Computed values

With HSE06, we obtain for pyrite-type MgF₂ (under 5 GPa) a computed minimum vertical band gap of 9.669 eV. Measurements on MgF2 (P42/mnm) at ambient pressure find a band gap of 12.2 eV.
With HSE03, we obtain for ScAlN₂ [P4/mmm] (biaxially strained by -0.8% in the (110) plane) a computed minimum vertical band gap of 1.567 eV.
With PBE, we obtain for ScGaAl2O6 [R3] (+1.5% biaxial strain in the (0001) plane) a computed minimum vertical band gap of 3.869 eV.
With HSE06@PBE, we obtain for AlTaO₄ [C2/m] ((001) plane strained biaxially by -3%, remaining dimensions unchanged) a computed minimum vertical band gap of 6.431 eV.
Calculations on HfSnS₄ [P3̄m1] (biaxially strained by +2.4% in the (0001) plane) with GW (G₀W₀@PBE) yield a computed minimum vertical band gap of 2.642 eV.
Calculations on InAlP2 [P-4m2] with HSE06 yield a computed minimum vertical band gap of 2.347 eV. Measurements on Al0.5In0.5P (alloy, F-43m) find a smallest direct gap of 2.61 eV (film, 6e+17 carriers per cm³, p-type cladding layer in laser structure, photoreflectance).
With PBE0, we obtain for zinc-blende GaSb [F-43m] a computed minimum vertical band gap of 1.337 eV. In the lab, it shows a band gap of 0.7 eV (zincblende, 300 K).
With mBJ, we obtain for GeSi₂C₃ [I4̄m2] a computed minimum vertical band gap of 2.989 eV.
Calculations on moissanite-6H (SiC) (biaxially strained by +2.4% in the (112̄0) plane) with HSE06@PBE yield a computed minimum vertical band gap of 4.023 eV. Experimentally, unstrained SiC (3C, F-43m) has a smallest direct gap of 5.8 eV (X5v-X1c critical point transition, assigned with band calculation, reflectivity).
Calculations on a free-standing 2D crystal of W₂Mo₂S₇Se (ε_biax = +0.5% in plane) with GLLB-SC yield a computed minimum vertical band gap of 2.191 eV.
Calculations on wurtzite GaN (biaxially strained by +4.5% in the (0001) plane) with GW (G₀W₀@PBE) yield a computed minimum vertical band gap of 1.771 eV. Experiment gives unstrained GaN (wurtzite, P63mc) a band gap of 3.51 eV (2 K).
Calculations on GeSi₂O₆ [C222] with revPBE yield a computed minimum vertical band gap of 4.859 eV.
With r2SCAN, we obtain for cubic perovskite LaAlO₃ (biaxially strained by -1.5% in the (001) plane) a computed minimum vertical band gap of 3.857 eV. In experiments on unstrained LaAlO3 (R-3c), the band gap is 5.6 eV (single crystal, optical measurement).
With HSE06, we obtain for Sc₂CaHfO₆ [R3̄] (under 3 GPa) a computed minimum vertical band gap of 6.309 eV.
Calculations on Mo₄SSe₇ [P3m1] with PBEsol yield a computed minimum vertical band gap of 1.005 eV.
With PBE, we obtain for α-PbO2-type SnO2 [Pbcn] (at 7.5 GPa) a computed minimum vertical band gap of 1.720 eV. Measurements on SnO2 (Pbcn) find a band gap of 3.74 eV (film, optical transmission).
With r2SCAN, we obtain for wurtzite SiGe a computed minimum vertical band gap of 0.693 eV.
With optB86b-vdW, we obtain for FeSi-type OsSi [P213] a computed minimum vertical band gap of 0.568 eV. In experiments on OsSi (P213), the band gap is 0.34 eV (cubic).
With r2SCAN, we obtain for MgBi2SnO6 [Cm] (at 7.5 GPa) a computed minimum vertical band gap of 3.406 eV.
With r2SCANh, we obtain for NiAs2 [C2/c] (+1% uniaxial strain along [001]) (remark: doubtful: the k-points may have missed a band edge, or a crossing of bands) a computed minimum vertical band gap of 1.339 eV. In experiments on unstrained NiAs2 (β, rammelsbergite, marcasite type, Pnnm), the band gap is 0.05 eV (ceramic, thermal gap, approximate, from data at 400-500 K, resistivity vs temperature).
Calculations on a free-standing 2D crystal of HfSSe (uniaxial strain of +1.6% parallel to the shortest primitive vector, no Poisson relaxation) with HSE06 yield a computed minimum vertical band gap of 1.646 eV.
Calculations on SnSi₃O₈ [C2/m] with PBE0@PBE yield a computed minimum vertical band gap of 6.387 eV.
With HSE06, we obtain for HfSnSe₄ [Imma] a computed minimum vertical band gap of 0.316 eV.
With HSE06, we obtain for 2H-WSe₂ (biaxially strained by -1% in the (0001) plane) (remark: doubtful: the step to a band edge, which was taken from another method's bands, may not hold here) a computed minimum vertical band gap of 2.316 eV. In experiments on unstrained WSe2 (P63/mmc), the smallest direct gap is 1.62 eV (300 K, piezoreflectance).